Compound; Symmetry; Case; Theory; Remark; Result; observed
C3 Si2 Ta1; P3m1; -; SCAN; doubtful; electronic density of states near the Fermi level (within about 0.4 eV) 0.175 states/eV per atom; -
LaNi2As2; I4/mmm; at 1.5 GPa; PBE; -; "a-axis lattice constant 4.137 Å; unit cell dimension c 10.09 Å; mass per unit volume 7.811 g/cm^3; mean nearest-neighbor separation 2.546 Å; mean distance between the lanthanum site and the 16 closest atoms 3.242 Å"; LaNi2As2 (tetragonal ThCr2Si2-type, I4/mmm) at ambient pressure: c = 9.93 Å (diffraction)
BaAl2TiO6; R32; at 4.5 GPa; rigid-ion Morse (force field); -; atomic volume 10.8 A^3/atom; -
Cl3 F3 Sc2; P-6m2; -; HSE06; -; calculated energy gap 3.75 eV; -
GeC (germanium carbide); P63/mmc; -; MACE-MPA-0 (machine-learned potential); -; structural energy difference relative to the Cm form 716.5 meV/atom; -
As1 Ga1 In1 P1; I212121; -1.5% [010] uniaxial strain; PBE; -; atomic volume 25.2 A^3/atom; -
Bi1 Sb5 Te9; Cm; (001) biaxial strain, ε = -1.2%; PBE+D3(BJ); doubtful: the gap is so narrow that the bands may be crossed or inverted; calculated energy gap 0.03 eV; -
Al1 N2 Sc1; C2/m; -1% [001] uniaxial strain; PET-OMat-S (machine-learned potential); -; atomic volume 10.0 A^3/atom; -